Simulation summary

With DFT-PBEsol, we obtain for GaNbO4 (gallium niobate) (I-4m2) a hole conductivity effective mass (directional harmonic mean) of 1.248 m_e, a VRH shear modulus G of 48.02 GPa, an isotropic Young's modulus in the Voigt–Reuss–Hill (VRH) scheme of 132.3 GPa, a c11 of 328.9 GPa and a c12 of 135.8 GPa.
With DFT-r2SCAN, we obtain for Ti2VSi2Ge (Cmmm) a calculated band gap E_g of 0.0 eV.
Calculations on Ti5VNiPd (Pmm2) ((100)-plane biaxial strain: +3%) with DFT-r2SCAN (remark: without LO-TO splitting) yield a highest optical phonon frequency at Γ of 316 cm⁻¹.
With DFT-r2SCAN, we obtain for In2GaAl2As5 (R3m) (at 1 GPa) (remark: without LO-TO splitting) a highest optical phonon frequency at Γ of 381 cm⁻¹.
Calculations on SnSi7 (Amm2) (+2.25% uniaxial strain along [001]) with DFT-HSE06 yield a calculated band gap E_g of 0.6 eV.
With DFT-r2SCAN, we obtain for ordered Ba0.5Sr2.5SiO5 (Fmm2) ((001) in-plane biaxial strain of -3.6%, no out-of-plane cell relaxation) a calculated minimum direct band gap of 4.392 eV.
Calculations on ordered Mg0.25Cd0.75S0.25Te0.75 (P3m1) with DFT (LDA) yield an effective mass of electrons of 0.09 m_e.
With DFT-PBEsol, we obtain for Nb5Fe (P4/mmm) ((001) in-plane biaxial strain of +1.6%, no out-of-plane cell relaxation) (remark: without LO-TO splitting) a highest optical phonon frequency at Γ of 231 cm⁻¹.
With SCAN, we obtain for ordered Ga0.2Al0.8P (I-4) ((001)-plane biaxial strain: +1.6%) a calculated minimum direct band gap of 2.572 eV.
With DFT-HSE06, we obtain for ordered MgSiP0.5Sb1.5 (C2) an average Mg-site bond length (4 nearest neighbors) of 2.754 Å.
With evGW0@r²SCAN, we obtain for ordered Mg0.25Hg0.125Zn0.625S (P3m1) a calculated minimum direct band gap of 2.393 eV.
Calculations on ordered In2Se2.5S0.5 (Cm) with r²SCAN+D3(BJ) yield an effective mass of electrons of 0.33 m_e.
Calculations on Pb5SnS6 (P-3m1) with DFT-PBEsol yield a minimum optical phonon frequency ω_min at the Γ point (imaginary modes negative) of 29.26 cm⁻¹.
With DFT-HSE06, we obtain for MoV2C2 (R-3m) an atomic volume of 10 Å3/atom.
Calculations on Nb2Mo4IrGa (Pm) with DFT-PBEsol yield an atomic volume of 16 Å3/atom.
Calculations on Sn3PtS4Se4 (P3m1) with DD-r²SCANH yield a calculated minimum direct band gap of 1.977 eV.
With AM05, we obtain for K3TaSeTe3 (R3m) a calculated band gap E_g of 1.4 eV.
With SevenNet-l3i5 (machine-learned potential), we obtain for Si5C3 (I-42m) (+3% uniaxial strain along [001]) an atomic volume of 13 Å3/atom.
Calculations on BSi2P (I-42d) (at 6 GPa) with vdW-DF3-opt1 yield a minimum optical phonon frequency ω_min at the Γ point (imaginary modes negative) of 193.0 cm⁻¹.
With r²SCAN+rVV10, we obtain for ordered TiS0.5Se0.5Te (Pm) a density of electronic states g(E) within roughly 0.2 eV on either side of the Fermi level of 0.321 states/eV per atom.
Calculations on In5AlSb6 (P3m1) with DFT-r2SCAN yield an atomic volume of 34 Å3/atom.
Calculations on ScAgCuZn (F-43m) with HSEsol yield a calculated band gap E_g of 0.0 eV.
Calculations on Sr2SF2 (P-3m1) with WC (remark: doubtful) yield a hole conductivity effective mass (directional harmonic mean) of 1.488 m_e.
Calculations on Mg3Zn3SiO8 (C2/m) with SevenNet-l3i5 (machine-learned potential) yield a bulk modulus B_0 of 145 GPa.
Measurements on Mn2CoSn (F-43m) find a saturation moment per atom of 0.745 μB (polycrystal, 5 K, SQUID). Calculations on Mn2CoSn (F-43m) with HSE03 yield a total magnetic moment per atom of 2.3 μ_B/atom.
With SevenNet-l3i5 (machine-learned potential), we obtain for ordered Cd2PbSe1.5S0.5Te (C2) a minimum optical phonon frequency ω_min at the Γ point (imaginary modes negative) of 19.01 cm⁻¹.
With DFT-PBEsol, we obtain for Zr4RhGe (I422) an atomic volume of 19 Å3/atom.
With LDA+SOC, we obtain for Ga2Al2Sb3As (Pmm2) (remark: doubtful: it includes the strain energy of another functional's geometry) a formation enthalpy of -0.2 eV per atom.
With DFT-PBEsol, we obtain for GaPSe3Te (P1) an atomic volume of 27 Å3/atom.
Calculations on Ca4YScTe6 (C2/m) with DFT-PBEsol yield an atomic volume of 29 Å3/atom.
With DFT-r2SCAN, we obtain for Cs2NaZnF6 (Fm-3m) an atomic volume of 16 Å3/atom.
Calculations on NiLiZn5 (P4/mmm) with DFT-PBEsol yield a density of electronic states g(E) within roughly 0.2 eV on either side of the Fermi level of 0.368 states/eV per atom, a VRH shear modulus G of 29.56 GPa, an isotropic Young's modulus in the Voigt–Reuss–Hill (VRH) scheme of 79.55 GPa, a c11 of 164.1 GPa, a c12 of 12.00 GPa and a c13 of 77.61 GPa.